rVV10 run on Si2Sb2TeSe5 (space group P1), at 3 GPa finished: computed band gap = 0.20 eV
HISS run on beta-Ti3Au finished: computed band gap = 0.00 eV; vs expt.: band gap = 0 eV (A15, a metal, no gap)
WC run on ordered CaAuP0.5Sb0.5 (space group P3m1), at 4 GPa finished: computed band gap = 0.00 eV
DD-r2SCANH run on Cu2CdSiTe4 (space group I-42m), on the lattice of Cu2ZnSiTe4 finished: computed band gap = 1.33 eV
r2SCAN+rVV10 run on MgAgAl (space group Imma) finished: computed band gap = 0.00 eV
r²SCAN run on W6Al2GaC3 (space group Cm) finished: computed band gap = 0.00 eV
HSE06 run on Mo3Co3Al2 (space group R32), at 12 GPa finished: computed band gap = 0.00 eV
r2SCANh run on HfSSe (space group P3m1), at 1 GPa finished: computed band gap = 1.13 eV
optB86b-vdW run on SiP (silicon monophosphide) (space group P-3m1) finished: computed band gap = 0.26 eV; vs expt.: SiP (Cmc21): band gap = 1.71 eV
HSE06 run on Mn2GeSe4 (space group Cmmm) (remark: not the ground state; doubtful) finished: computed band gap = 0.37 eV
HSE06+D3(BJ) run on PtF2Br2 (space group Cmmm) finished: computed band gap = 1.54 eV
DD-r2SCANH run on Ba2CdSe2F2 (space group P-4m2) finished: computed band gap = 3.74 eV
HISS run on CePdAs (space group P6_3/mmc) finished: computed band gap = 0.00 eV
rMS-RPBEl run on ZnPt2In (space group Pmm2), -0.5% biaxial strain in the (010) plane finished: computed band gap = 0.00 eV
HSE12s run on BaGeN (space group R-3m) finished: computed band gap = 0.00 eV
HSE06 run on BaLu2O3 (space group P-3m1) finished: computed band gap = 0.00 eV
r²SCAN run on ZrTa2Mo6 (space group P-31m) finished: computed band gap = 0.00 eV
HSE06 run on Rb2Pt3Te4 (space group Fmmm), on the lattice of Cs2Pt3Te4 finished: computed band gap = 1.55 eV
optB88-vdW run on MgNbIrZn (space group F-43m) (remark: doubtful: the gap is so narrow that the bands may be crossed or inverted) finished: computed band gap = 0.04 eV
SG4 run on Tl2HgTe2 (space group P2_1/m) finished: computed band gap = 0.00 eV
HSE06 run on CoPdZn2N (space group P4/mmm) finished: computed band gap = 0.00 eV
HSE12 run on Sn7Ge3Si2 (space group P3m1) finished: computed band gap = 0.00 eV
HSE12+SOC run on La2PdIrGa4 (space group Amm2) finished: computed band gap = 0.00 eV
HSE06 run on CsCaI3 (caesium calcium iodide) (space group Cmcm) finished: computed band gap = 4.61 eV
PBEsol+SOC run on LuPd2Ge2 (space group I4/mmm) finished: computed band gap = 0.00 eV
HISS run on Zn2Pb3S3Se2 (space group R-3m) finished: computed band gap = 0.71 eV
PBEsol+D3(BJ) run on SnGe4C (space group Imm2), at 3 GPa finished: computed band gap = 0.00 eV
HSE06 run on Nb2GeC MAX phase (space group P63/mmc) finished: computed band gap = 0.00 eV; vs expt.: band gap = 0 eV (a metal, no gap)
DD-RSH-CAM run on ZnN6 (space group C2), +3% uniaxial strain along [100], other dimensions held finished: computed band gap = 7.09 eV
HSE06 run on Zr2Ni2AlSb (space group I-42d) finished: computed band gap = 0.71 eV
MS-PBEl run on Sc3AsS2Se4 (space group Cm) finished: computed band gap = 1.04 eV
HSE03+SOC run on BaZnGa (space group Imm2), on the lattice of SrZnGa finished: computed band gap = 0.00 eV